Computed values

Compound  Symmetry  System  Functional  Remark  Result  measured
MnGeSSe  Pmn2$_1$  -  r2SCAN+rVV10  -  calculated band gap 0.00 eV  -
HgMgSe$_2$  P3m1  -  DFT-PBEsol  doubtful  softest optical mode frequency at q = 0 (negative if unstable) 35.20 cm-1  -
VNb2TaO8  P2/m  -  DFT-PBE  -  formation energy per atom -2.55 eV per atom  -
KBeMnF6  P21/m  -  PBE+U  -  calculated band gap on the k-point mesh, which may exceed the true gap (0 if below 0.1 eV) 2.61 eV  -
W$_2$VHfSi$_4$  Pmm2  on the lattice of HfTiW2Si4  AM05  -  D(E) averaged from about 0.2 eV below to about 0.2 eV above E$_F$ 0.559 states/eV per atom  -
aluminium  R$\bar{3}$m  -  PET-MAD-S 1.6 (machine-learned potential)  -  mean atomic volume 23.6 Å^3/atom  Al (Fm-3m): volume = 16.60 Å³/atom (diffraction)
PbHgRu$_4$  P$\bar{6}$m2  -  DFT (LDA)  doubtful  net spin moment 0.29 μB/atom  -
2H-SnS2  P-3m1  -1.2% uniaxial strain along [1-100]  PBE+D3  -  mean atomic volume 23.2 Å^3/atom  -
WTi  Cmmm  -1% biaxial strain in the (001) plane  revPBE  without LO-TO splitting  maximum zone-center phonon frequency (no LO-TO splitting) 234 cm-1  -
Pt$_7$TiSi$_5$Ge$_3$  Pm  +0.75% uniaxial strain along [100]  DFT-PBE  -  D(E) averaged from about 0.4 eV below to about 0.4 eV above E$_F$ 0.402 states/eV per atom  -
Na2O  Pn-3m  on the lattice of Ag2O  vdW-DF-C09  -  elastic stiffness c11 46.76 GPa; elastic stiffness c12 67.85 GPa; elastic stiffness c44 7.36 GPa  -
WSiC$_2$  P3m1  -1% biaxial strain in the (0001) plane  SevenNet-0 (machine-learned potential)  -  energy relative to the unstrained structure 2.004 meV/atom; mean in-plane normal stress in the tension-positive convention -2.861 GPa  -
GeSi$_3$  R3m  -2% biaxial strain in the (0001) plane  DFT-PBEsol  -  ε$_{zz}$ (z normal to the (0001) plane) 0.930 %  -
GaVP  P$\bar{6}$2m  -  MACE-MPA-0 (machine-learned potential)  -  bulk elastic modulus 116 GPa  -
chalcopyrite silver selenogallate  -  +3% biaxial strain in the (001) plane  DFT-PBEsol  -  calculated band gap 0.17 eV  unstrained AgGaSe2 (chalcopyrite, I-42d): band gap = 1.8 eV (298 K, direct)
GaInPAs  P3m1  +2.4% biaxial strain in the (0001) plane  DFT (LDA)  -  softest optical mode frequency at q = 0 (negative if unstable) 53.15 cm-1  -